Al2Pa (R-3m) / DFT-PBE / ρ_calc 7.82 g/cc / E_hull (compound itself excluded from the hull) 231 meV per atom / E_coh per atom 4.69 eV/atom / electronic density of states at the Fermi level N(EF) 1.21 per eV per atom
rutile GeO2 (P4_2/mnm), spin-restricted / DFT-r2SCAN / ΔHf -1.82 eV/atom [experiment: GeO2 (tetragonal, P42/mnm): formation enthalpy = -2.005 eV/atom (298 K)]
ClFO3Si2 (P3) / vdW-DF-cx / atomic volume 20.1 Å^3/atom
inverse spinel Co2CuO4 (Imma) / DFT-HSE06 / Eg (HSE06) 1.13 eV [experiment: Co2CuO4 (spinel, Fd-3m): optical gap = 1.38 eV (powder, direct transition, 32 nm crystallites, diffuse reflectance)]
AgBr3Rb (I4/mmm), spin-restricted / HSEsol / ΔHf -0.95 eV/atom
CsPrZnTe3 (Cmcm) / DFT-r2SCAN / ρ_calc 5.13 g/cc / E_hull (compound itself excluded from the hull) -5 meV per atom [experiment: density = 5.379 g/cm³ (orthorhombic, 153 K, calculated from X-ray cell)]
Rb3Au2I (P-3m1) / r2SCAN+rVV10 / net magnetization 0.00 Bohr magnetons per atom
BeThF6 (I-4) / PBE0 / calculated band-gap energy 9.87 eV
H2KO2P (C2/c) / DFT-PBE / atomic volume 15.5 Å^3/atom [experiment: volume = 14.32 Å³/atom (296 K, diffraction)]
NiO6RhSr2 (R-3) / r2SCAN+U / largest site-resolved magnetic moment 1.64 μB / net magnetization 0.00 T / energy gain of the FM state over the most stable alternative spin configuration -8 meV per magnetic atom
SiSrZn (P6_3/mmc) / DFT-r2SCAN / net magnetization 0.00 Bohr magnetons per atom
Cl4Mn3Te (R-3m) / r2SCAN+U+rVV10 / atomic volume 23.6 Å^3/atom
Li3S4Ta (Pmn2_1) / DFT-HSE06 / net magnetization 0.00 Bohr magnetons per atom
Ba2Sb (I4/mmm) / DFT-PBE / largest site-resolved magnetic moment 0.05 μB / net magnetization 0.05 T / spin polarization ratio at the Fermi energy (absolute value) 8 % / energy gain of the FM state over the most stable alternative spin configuration 4 meV per magnetic atom
Sr2HfGeO6 (P63/mmc) / r2SCAN+rVV10 / calculated direct band gap 4.96 eV
O6Sr2TaTi (I4/m) / DFT-r2SCAN / ρ_calc 6.63 g/cc / E_hull (compound itself excluded from the hull) -1 meV per atom / E_coh per atom 6.67 eV/atom / electronic density of states at the Fermi level N(EF) 0.23 per eV per atom
Cu3NaO2 (Ibam) / DFT-PBE / net magnetization 0.00 Bohr magnetons per atom
CsMn2P2 (I4/mmm) / DFT-r2SCAN / ρ_calc 4.14 g/cc / E_hull (compound itself excluded from the hull) -27 meV per atom / E_coh per atom 3.46 eV/atom / electronic density of states at the Fermi level N(EF) 0.78 per eV per atom
BeCuMg (P4_122) / DFT-r2SCAN / ρ_calc 4.22 g/cc / E_hull (compound itself excluded from the hull) 18 meV per atom / E_coh per atom 3.24 eV/atom / electronic density of states at the Fermi level N(EF) 0.26 per eV per atom
spinel Cr2S4Zn (Fd-3m) / DFT-PBE / ρ_calc 3.94 g/cc / E_hull (compound itself excluded from the hull) -19 meV per atom / E_coh per atom 3.86 eV/atom [experiment: density = 4.045 g/cm³ (kalininite, spinel, natural mineral with minor Cu, V and Sb, calculated from X-ray cell)]
Cu2IBr (P-4m2) / r2SCAN+rVV10 / atomic volume 24.4 Å^3/atom
Cu2Fe3O5 (C2/m) / r2SCAN+U / ΔHf -1.27 eV/atom
EuPb3 (Pm-3m) / r2SCAN+rVV10 / net magnetization 0.00 Bohr magnetons per atom
Fe8N7 (R-3m) / DFT-r2SCAN / atomic volume 10.8 Å^3/atom